When SrNbO3 in P4/mbm ([001] axis strained uniaxially by +1.6%) is calculated with PET-OMat-S (machine-learned potential), the elastic strain energy is 2.571 meV per atom and the axial stress under uniaxial loading (tensile positive) is 3.783 GPa. When α-NaAlO2 (biaxially strained by +2.4% in the (0001) plane) is calculated with GGA-PBEsol, the electron effective mass m* is 0.37 m_e. When Mo3ReS7Te in Cm is calculated with PBE+D3(BJ), the d_min(Mo–first shell) is 2.399 Å and the maximum first-shell bond length around molybdenum is 2.423 Å. When In2GaP2As in Imm2 is calculated with GGA-PBE, the atomic volume is 25 Å³/atom. When W2MoC2Si in Amm2 (shear strain of +6.75% between the [001] and [010] directions) is calculated with GGA-PBE, the electronic density of states near the Fermi level (within about 0.2 eV) is 0.442 states/eV per atom, the elastic strain energy is 10.62 meV per atom and the shear stress τ is 4.338 GPa. When Pt2Fe3 in Immm is calculated with GGA-PBEsol (remark: doubtful: it includes the strain energy of another functional's geometry), the E_f is -0.1 eV atom⁻¹. When Sn3Si2GeO12 in P2 (at p = 5 GPa) is calculated with r²SCAN, the electron effective mass m* is 0.38 m_e. We ran rSCAN on cubic KZnF3 ([001] axis strained uniaxially by -1.5%) (remark: doubtful) and found that its hole conductivity effective mass (directional harmonic mean) is 1.134 m_e. We ran GGA-PBE on CoCu2Al2 in R3m and found that its atomic volume is 13 Å³/atom. We ran GGA-PBEsol on CdSnSbCl in Amm2 and found that its E_f is -0.3 eV atom⁻¹. We ran GGA-PBE on CsCl-type SiRu and found that its E_f is -0.6 eV atom⁻¹. As measured, SiRu (phase not stated) has a formation enthalpy of -67 kJ/mol (298 K). When CdCaF4 in Cmmm is calculated with GGA-PBEsol (remark: without LO-TO splitting), the highest-frequency Γ mode without LO–TO splitting is 444 1/cm. When a two-dimensional crystal of Mo3Se4 is calculated with GGA-PBEsol, the electronic density of states near the Fermi level (within about 0.2 eV) is 0.562 states/eV per atom. We ran r²SCAN+rVV10 on TaW2MoS8 in Pmm2 ([100] axis strained uniaxially by -1%) and found that its atomic volume is 18 Å³/atom. We ran GGA-PBE on Zr2N2O in P21/m (remark: without LO-TO splitting) and found that its highest-frequency Γ mode without LO–TO splitting is 660 1/cm. When Li2FeTe2 in P-4m2 (biaxially strained by +1% in the (001) plane) is calculated with r²SCAN (remark: not the ground state), the net spin moment is 0.8 μB/atom. When SnGeO2 in P4/nmm (-3% biaxial strain in the (001) plane) is calculated with LDA, the atomic volume is 14 Å³/atom. When NbSn3Se8 in P-6m2 is calculated with rev-vdW-DF2, the electronic density of states near the Fermi level (within about 0.4 eV) is 0.504 states/eV per atom. When GaAlO3 in R3 is calculated with HSE06@PBE, the calculated VBM–CBM gap is 5.8 eV. When GaAlO3 (alloy, R-3c) is measured, the band gap is 6.45 eV (film, XPS energy-loss onset). We ran GGA-PBEsol on PbSrTi2O6 in P4mm (remark: doubtful) and found that its electron effective mass m* is 0.63 m_e. When Ge3Si3N8 in P-6 (+1% uniaxial strain along [0001], other dimensions held) is calculated with AM05, the calculated VBM–CBM gap is 3.1 eV. When ordered AlP0.75As0.25 in R3m (shear strain of +4.5% between the [0001] and [11-20] directions) is calculated with GGA-PBE, the mean NN distance is 2.391 Å, the d_min(Al–first shell) is 2.384 Å and the maximum first-shell bond length around aluminum is 2.475 Å. When SrTl in Pm-3m is calculated with r²SCAN+D3(BJ), the atomic volume is 33 Å³/atom. As measured, it has a volume of 32.58 Å³/atom (diffraction). When HfZrVTe6 in P3m1 ([1-100] axis strained uniaxially by +4.5%) is calculated with GGA-PBE, the net spin moment is 0.1 μB/atom.